DFT results

crystal	space group	system	theory	remark	result	experiment
orthorhombic Zr4CN(010) surface	Cmmm	slab thickness = 7.7 Å	GGA-PBE	-	E_vac − E_F 3.10 eV	-
cubic ZnTe	F-43m	-	GGA-PBEsol	-	computed energy band gap 0.99 eV	band gap 2.39 eV (2 K)
monoclinic In2Si2O7(110) surface	C2/m	slab thickness = 5.2 Å	GGA-PBEsol	-	E_vac − E_VBM 7.30 eV	-
zinc-blende FeN	F-43m	(110) surface, 22.1 Å film	RPBE	doubtful	average DOS within approximately ±0.2 eV of the Fermi level 0.578 states/eV per atom	-
B3 TiC	-	neutral titanium vacancy defect (Vac_Ti), 32-atom host supercell, Ti-rich regime	LDA	-	E_f 8.31 eV	-
GaAlS3	R3c	neutral S vacancy, 40-atom cell	PBEsol0	-	computed widest band gap in the vicinity of the Fermi level 3.259 eV; computed HOMO-LUMO gap 3.259 eV	-
rhombohedral K4ZnP2	R-3m	-	HSE06	-	computed widest band gap in the vicinity of the Fermi level 1.759 eV; computed HOMO-LUMO gap 1.759 eV	-
Si2N2O	-	film with its surfaces parallel to the (010) planes, thickness ≈ 8 Å	r²SCAN+D3(BJ)	-	E_vac − E_VBM 6.76 eV	-
orthorhombic NbW3O8	C222	-	revPBE	-	ΔE_f -1.80 eV per atom	-
α-PbO2-type GeO2	Pbcn	(010) surface, 13.5 Å film	GGA-PBE	-	average nearest-neighbor distance 1.864 Å; separation of the film's two opposite outermost atomic planes 12.55 Å; smallest interatomic separation 1.809 Å	-
tetragonal Co2NiSi6(100) surface	I4/mmm	slab thickness = 5.7 Å	GGA-PBEsol	-	E_vac − E_F 5.05 eV	-
L12 HfIr3(111) surface	-	slab thickness = 6.8 Å	PET-MAD-S 1.6 (machine-learned potential)	-	γ_surf 2.84 J m⁻²	-
trigonal CuFeOSe(11-20) surface	P3m1	slab thickness = 5.2 Å	GGA-PBE	not the ground state	magnetization M 0.91 μB/atom	-
monoclinic NiFe(100) surface	C2	slab thickness = 4.0 Å	r²SCAN	-	magnetization M 1.87 μB/atom	-
FeB-type TiSi(100) surface	-	slab thickness = 6.5 Å	r²SCAN	-	EA 2.91 eV	-
Pt3SeS5	R3	sheet, 1 layer	optB88-vdW	doubtful	EA 4.76 eV	-
triclinic Zr3Se2S4	P-1	nanosheet, 2L	vdW-DF-C09	-	computed energy band gap 0.82 eV	-
trigonal Mo4S4SeTe3	P3m1	-	LDA	-	ΔE_f -0.65 eV per atom	-
trigonal Si12CN15	P3	-	PW91	-	maximum spin magnetic moment on a single atom 0.581 μ_B	-
tetragonal Na4IrO4	I4/m	-	GGA-PBEsol	-	lattice constant a 7.091 Å; lattice constant c 4.700 Å; density 4.892 g/cm3; average nearest-neighbor distance 2.083 Å	a = 7.184, c = 4.725 Å (tetragonal, 300 K, powder XRD)
trigonal InGaN2(11-20) surface	P3m1	slab thickness = 6.6 Å	GGA-PBEsol	-	E_vac − E_VBM 5.45 eV	-
rhombohedral FeScO3	R32	neutral scandium vacancy defect (Vac_Sc), simulation box of 40 atoms	PBEsol0	-	computed widest band gap in the vicinity of the Fermi level 2.778 eV; computed HOMO-LUMO gap 2.778 eV; total spin magnetic moment of the cell 3 μ_B; maximum spin magnetic moment on a single atom 3.974 μ_B	-
tetragonal In5As3Sb2	I-4m2	-	GGA-PBEsol	-	lattice constant a 4.437 Å; lattice constant c 31.14 Å; density 5.646 g/cm3; average nearest-neighbor distance 2.699 Å; smallest interatomic separation 2.659 Å	-
Pt3Al7	Im-3m	Ge substituting for Al (4-fold site), 7.14% Ge	r²SCAN	doubtful	average DOS within approximately ±0.4 eV of the Fermi level 0.216 states/eV per atom	-
tetragonal RbMnSb	P4/nmm	zinc dopant on a manganese site (Zn_Mn), ε_biaxial = -1.5%, strain plane (001) in the ordered-cell basis, doping level 1/8	SCAN	-	total spin magnetic moment of the cell 5 μ_B; maximum spin magnetic moment on a single atom 4.139 μ_B	-
rhombohedral CoAl4(10-11) surface	R-3m	slab thickness = 9.8 Å	GGA-PBE	-	average nearest-neighbor distance 2.523 Å; separation of the film's two opposite outermost atomic planes 8.734 Å; smallest interatomic separation 2.368 Å	-
cubic Ca3MgSi2	Pn-3m	-	PBE0	-	computed energy band gap 1.17 eV	-
zinc-blende SnC(110) surface	-	3.6-Å-thick slab passivated with hydrogen	GGA-PBE	-	z_max − z_min of the non-H nuclei in the slab 1.810 Å; minimum interatomic distance excluding H atoms 2.172 Å	-
TiVSi4	Amm2	(010) surface, 8.6 Å film	GGA-PBEsol	-	average nearest-neighbor distance 2.448 Å; separation of the film's two opposite outermost atomic planes 7.261 Å; smallest interatomic separation 2.386 Å	-
trigonal ScGaN2(11-20) surface	P3m1	slab thickness = 6.7 Å	r²SCAN	-	EA 2.24 eV	-
Ta8B3C	P422	-	GGA-PBEsol	-	volume per atom 13.2 Å^3/atom	-
rhombohedral Au5CuSn6	R-3	-	SevenNet-l3i5 (machine-learned potential)	-	G_VRH 15.10 GPa; Hill-averaged Young's modulus 42.33 GPa; elastic stiffness c11 89.07 GPa; elastic stiffness c12 62.61 GPa; elastic stiffness c13 60.04 GPa; elastic stiffness c33 99.16 GPa	-